Simulation summary

Formula; Symmetry; System; experimental value; Functional; Remark; Result
Ge₂CdZnO₄; No. 8; -; -; HSEsol; -; calculated minimum direct band gap 2.241 eV
ordered MoS₁.₂₅Se₀.₇₅; No. 6; -; -; r2SCAN+rVV10; doubtful: it includes the strain energy of another functional's geometry; enthalpy of formation -0.93 eV atom⁻¹
Ge₂SiC; No. 25; -; -; RPBE; -; "density of states N(E) averaged over approximately EF ± 0.2 eV 0.227 states/eV per atom; avg. Fermi velocity vF 9.193 10⁵ m/s"
K₂Na₂GeSe₄; No. 70; -; -; r²SCAN; -; mean atomic volume 30.6 Å³/atom
TaGeSi; No. 107; fixed WGeSi cell; -; r²SCAN; -; density of states N(E) averaged over approximately EF ± 0.2 eV 0.247 states/eV per atom
Al₄Sb₃Bi; No. 115; -; -; PBE; -; mean atomic volume 31.0 Å³/atom
Li2CdGeSe4; I-42m; -; -; PBE; -; static relative permittivity 9.5
AlCu₂InO₄; No. 164; (0001) in-plane biaxial strain of -2.4%, no out-of-plane cell relaxation; -; PBE+D3(BJ); -; calculated minimum direct band gap 1.260 eV
CaLaNi₂C₆; No. 225; fixed CaLaNi₂O₆ cell; -; PBEsol; -; "mean nearest-neighbour (NN) spacing 2.026 Å; avg. NN distance at the C site (2 neighbors) 1.871 Å"
AlNbO₄; No. 60; (001) plane strained biaxially by +1.2%; -; PBEsol; -; effective mass of electrons 1.01 mₑ
NbAl; No. 166; -; -; PBE; -; "D_calc 5.728 g cm⁻³; mean nearest-neighbour (NN) spacing 2.892 Å; lattice parameter a 2.923 Å; unit-cell parameter c 14.09 Å; avg. NN distance at the Nb site (12 neighbors) 2.908 Å"
δ′-Ti₂N; -; -; -; PBE; -; density of states N(E) averaged over approximately EF ± 0.2 eV 0.424 states/eV per atom
LaBiS₃; No. 156; -; -; GW (G0W0@PBE); -; calculated minimum direct band gap 2.175 eV
Ti₂N₂O; No. 36; +0.5% uniaxial deformation along [100]; -; PBEsol; -; mean atomic volume 16.2 Å³/atom
zinc-blende CdTe; F-43m; -3% biaxial strain in the (001) plane; unstrained CdTe (F-43m): band gap = 1.5 eV (bulk); GW (G0W0@LDA); -; calculated minimum direct band gap 1.365 eV
WMoS₂Se₂; No. 187; +1.5% [11̄00] uniaxial strain, lateral dimensions fixed; WMoS2Se2 (alloy, P63/mmc): optical gap = 1.74 eV (nanostructure, UV-Vis absorbance); PBE+D3(BJ); -; calculated bandgap energy 0.76 eV
rhombohedral Cr₂Se₃; No. 148; (0001) plane strained biaxially by -1.2%; -; WC; -; magnetic moment per atom 1.20 Bohr magnetons per atom
CrFeGa₂; No. 123; -; -; PBE; -; "density of states N(E) averaged over approximately EF ± 0.4 eV 0.743 states/eV per atom; maximum spin magnetic moment on a single atom 2.723 Bohr magnetons"
MoWP₂I₂; No. 187; -; -; LDA; -; density of states N(E) averaged over approximately EF ± 0.2 eV 0.655 states/eV per atom
LiSbCl₂I₂; No. 156; P = 3 GPa; -; HSE06@PBE; -; calculated bandgap energy 2.41 eV
TiMoN₂O₂; No. 12; (010) plane strained biaxially by -0.5%; -; PBEsol; -; mean atomic volume 12.3 Å³/atom
Mn₅Si₃; No. 193; (0001) plane strained biaxially by -1.5%; unstrained Mn5Si3 (P63/mcm): volume = 12.38 Å³/atom (diffraction); PET-OMat-S (machine-learned potential); -; mean atomic volume 11.4 Å³/atom
SrLaFeTiO₆; No. 216; -1.5% uniaxial deformation along [111]; -; CHGNet 0.3.0 (machine-learned potential); -; "strain energy 0.186 meV/atom; uniaxial stress (tension positive) -3.115 GPa"
AlBNP; No. 156; -; -; PBE; -; calculated bandgap energy 1.31 eV
SiGe; P3m1; +2% biaxial strain in the (10-10) plane, other dimensions held; Si0.5Ge0.5 (diamond-type random alloy, Fd-3m): highest zone-centre phonon = 490 cm⁻¹ (film, 300 K, Raman scattering); Tersoff (force field); without LO-TO splitting; highest phonon wavenumber at q = 0 (without LO–TO splitting) 482 1/cm
ZrWS₂; No. 25; -3% uniaxial deformation along [010]; -; PBE; -; "maximum first-shell bond length around sulfur 2.572 Å; mean ε_trans 1.096 %"
Na3NbO8; I-42m; -; -; SCAN; -; effective mass of electrons 2.39 mₑ
LiCaCu4; Cmmm; +1% biaxial strain in the (100) plane; -; MACE-MPA-0 (machine-learned potential); -; mean atomic volume 16.3 Å³/atom
SiC₇; No. 215; (001) plane strained biaxially by +2.4%; -; r²SCAN; -; lowest Γ-point phonon frequency excluding acoustic modes (imaginary reported as negative) 534.0 1/cm
Nb₂TiWO₈; No. 8; +1.5% [001] uniaxial strain, lateral dimensions fixed; -; r²SCAN; doubtful; strain energy -6.020 meV/atom
cubic LaAlO3; Pm-3m; +3% uniaxial strain along [110]; -; PBE+D4; -; effective mass of electrons 0.55 mₑ
Pb₂HfZrO₆; No. 123; -; -; LDA; doubtful: it includes the strain energy of another functional's geometry; enthalpy of formation -2.90 eV atom⁻¹